Simulation summary

When CrPdAs (space group Pnma) is calculated with DFT-HSE06, the electronic density of states near the Fermi level (within about 0.4 eV) is 0.233 states/eV per atom, the near-E_F spin polarization is 14.51 % and the max. atomic spin moment m_s is 3.541 μB.

We ran SG4 on the point defect Hg_Ga in hexagonal La-Rh-Ga compound LaRh3Ga2 (space group P6/mmm) (5.56% Hg substitution) (remark: doubtful) and found that its electronic density of states near the Fermi level (within about 0.4 eV) is 0.498 states/eV per atom.

When hexagonal La-V-Sn compound LaV6Sn6 (space group P6/mmm) is calculated with DFT-r2SCAN, the electronic density of states near the Fermi level (within about 0.4 eV) is 0.608 states/eV per atom, the G_Hill is 84.72 GPa, the aggregate Young's modulus Y (VRH) is 207.4 GPa, the C11 is 236.2 GPa, the C12 is 71.82 GPa and the C13 is 60.32 GPa.

We ran DFT-HSE06 on the point defect P_S in WC-type HfS (space group P-6m2) (1-in-18 replacement) and found that its electronic density of states near the Fermi level (within about 0.4 eV) is 0.112 states/eV per atom.

When Pb substituting for Cr in TaCr2 (space group Fd-3m) (1 in 16) is calculated with AM05, the electronic density of states near the Fermi level (within about 0.4 eV) is 0.943 states/eV per atom.

When the neutral point defect W_Mo in tetragonal W2MoGe2Si4 (space group I4mm) (calculated in a cell of 36 atoms) is calculated with optB88-vdW, the electronic density of states near the Fermi level (within about 0.4 eV) is 0.177 states/eV per atom.

We ran DFT-PBEsol on B1 CeSb and found that its electronic density of states near the Fermi level (within about 0.4 eV) is 4.465 states/eV per atom, its near-E_F spin polarization is 66.48 % and its max. atomic spin moment m_s is 0.717 μB. In experiments on it, the ordered moment is 2.06 μB (for Ce).

When NiPdAuZn (space group Pmmm) is calculated with DFT-HSE06 (remark: doubtful: the cell isn't fully relaxed), the electronic density of states near the Fermi level (within about 0.4 eV) is 0.197 states/eV per atom, the near-E_F spin polarization is -7.38 %, the G_Hill is 56.72 GPa, the aggregate Young's modulus Y (VRH) is 150.1 GPa, the max. atomic spin moment m_s is 0.989 μB and the energy relative to the composition-weighted average of Ni2AuZn and Pd2AuZn in their P4/mmm forms is -135.3 meV atom⁻¹.

We ran MN12-L on Cr3Si-type V3Pt and found that its electronic density of states near the Fermi level (within about 0.4 eV) is 1.027 states/eV per atom.

We ran vdW-DF-cx on the point defect Pt_Pd (site 1 of 5) in tetragonal magnesium palladium antimonide MgPd14Sb (space group P4/mmm) (1-in-28 replacement) and found that its electronic density of states near the Fermi level (within about 0.4 eV) is 1.195 states/eV per atom.

When the point defect Al_As (site 1 of 3) in tetragonal strontium gold copper arsenide Sr2AuCu3As4 (space group P-4m2) (1-in-16 replacement) is calculated with BEEF-vdW, the electronic density of states near the Fermi level (within about 0.4 eV) is 0.335 states/eV per atom.

When NiAs-type PtSn (space group P63/mmc) is calculated with HSEsol, the electronic density of states near the Fermi level (within about 0.4 eV) is 0.297 states/eV per atom.

We ran DFT-HSE06 on the neutral point defect v_Al in cubic V-Mo-Al compound V6MoAl (space group Pm-3) (calculated in a cell of 32 atoms) and found that its electronic density of states near the Fermi level (within about 0.4 eV) is 0.835 states/eV per atom.

When the neutral point defect V_Zr (next to 1 Hf, 12 Zn and 3 Zr) in monoclinic Hf-Zr-Nb-Zn compound HfZr2NbZn8 (space group Cm) (calculated in a cell of 36 atoms) is calculated with r2SCAN+rVV10, the electronic density of states near the Fermi level (within about 0.4 eV) is 0.754 states/eV per atom.

When a neutral C vacancy (site 2 of 3) in Ta5NbC6 (space group P-3m1) (48-atom cell) is calculated with r2SCAN-L, the electronic density of states near the Fermi level (within about 0.4 eV) is 0.337 states/eV per atom.

When Pt substituting for Ru in LaYRu4 (space group F-43m) (1 in 16) is calculated with DFT-PBEsol, the electronic density of states near the Fermi level (within about 0.4 eV) is 1.262 states/eV per atom.

We ran DFT-r2SCAN on the neutral point defect V_Co (site 2 of 2) in cubic Mg-Co compound MgCo (space group Fd-3m) (calculated in a cell of 24 atoms) and found that its electronic density of states near the Fermi level (within about 0.4 eV) is 0.637 states/eV per atom, its near-E_F spin polarization is -44.94 %, its total spin moment per cell is 17.73 μB and its max. atomic spin moment m_s is 1.945 μB.

We ran DFT-PBEsol on the neutral point defect V_Rh in orthorhombic rhodium silicide RhSi2 (space group Cmce) (calculated in a cell of 48 atoms) and found that its electronic density of states near the Fermi level (within about 0.4 eV) is 0.323 states/eV per atom.

When the neutral point defect V_Ir in tetragonal Nb-Ru-Ir compound NbRuIr2 (space group P4/mmm) (calculated in a cell of 32 atoms) is calculated with DFT-HSE06, the electronic density of states near the Fermi level (within about 0.4 eV) is 0.536 states/eV per atom.

When tetragonal Ni-Cu-In compound NiCu2In (space group P4/mmm) is calculated with HSE03, the electronic density of states near the Fermi level (within about 0.4 eV) is 0.358 states/eV per atom.

When the neutral point defect V_La in orthorhombic La-Ni-Zn compound La2Ni2Zn (space group Immm) (calculated in a cell of 30 atoms) is calculated with HSE12, the electronic density of states near the Fermi level (within about 0.4 eV) is 0.508 states/eV per atom.

We ran DFT-HSE06 on Si substituting for Ge in Co2AlGe (space group P4/mmm) (1 in 8) and found that its electronic density of states near the Fermi level (within about 0.4 eV) is 0.234 states/eV per atom.

We ran OFR2 on Fe substituting for Ti in TiAu2 (space group I4/mmm) (1 in 9) and found that its electronic density of states near the Fermi level (within about 0.4 eV) is 0.591 states/eV per atom, its near-E_F spin polarization is 16.48 %, its total spin moment per cell is 6.197 μB and its max. atomic spin moment m_s is 3.166 μB.

We ran r2SCAN+D3(BJ) on a neutral Ru vacancy (8-fold site) in Ru3Ir2Cu2Al3 (space group P-1) (30-atom cell) and found that its electronic density of states near the Fermi level (within about 0.4 eV) is 0.806 states/eV per atom.

When orthorhombic ordered Zr0.375Ti0.625N (space group F222) is calculated with DFT (LDA), the electronic density of states near the Fermi level (within about 0.4 eV) is 0.425 states/eV per atom.

We ran r2SCAN+SOC on the point defect Se_Sb (site 3 of 3) in rhombohedral ordered In0.2Ga0.8As0.4Sb0.6 (space group R3m) (1-in-9 replacement) and found that its electronic density of states near the Fermi level (within about 0.4 eV) is 0.147 states/eV per atom.

When the point defect C_N (next to 1 Mo and 5 Nb) in orthorhombic niobium molybdenum nitride Nb3MoN4 (space group Amm2) (8.33% C substitution) is calculated with DFT-PBEsol, the electronic density of states near the Fermi level (within about 0.4 eV) is 0.206 states/eV per atom.

When the neutral point defect V_Ba in tetragonal barium platinum arsenide BaPt2As2 (space group I4/mmm) (calculated in a cell of 30 atoms) is calculated with DFT-r2SCAN, the electronic density of states near the Fermi level (within about 0.4 eV) is 0.406 states/eV per atom.

We ran r2SCAN+rVV10 on tetragonal Zr-Co-Ga compound Zr4CoGa (space group P4/mcc) and found that its electronic density of states near the Fermi level (within about 0.4 eV) is 1.185 states/eV per atom.

When the point defect Ag_Cu (site 2 of 3) in tetragonal Mn-Pd-Cu compound MnPd4Cu3 (space group P4/mmm) (1-in-12 replacement) is calculated with r2SCAN+rVV10 (remark: not the ground state), the electronic density of states near the Fermi level (within about 0.4 eV) is 0.358 states/eV per atom, the near-E_F spin polarization is -0.31 %, the total spin moment per cell is 18.94 μB and the max. atomic spin moment m_s is 4.234 μB.

We ran r2SCAN+D3(BJ) on the point defect Ca_Ru in K2NiF4-type Sr2RuO4 (1-in-5 replacement) (remark: doubtful: the average over energy may be far from the value at the Fermi level itself, and can even change the other way) and found that its electronic density of states near the Fermi level (within about 0.4 eV) is 0.434 states/eV per atom.

We ran DFT-r2SCAN on the neutral point defect Rh_Ta (next to 6 Pt, 2 Rh and 4 Ta) in orthorhombic Ta-Rh-Pt compound Ta6RhPt5 (space group Immm) (calculated in a cell of 36 atoms) and found that its electronic density of states near the Fermi level (within about 0.4 eV) is 0.571 states/eV per atom.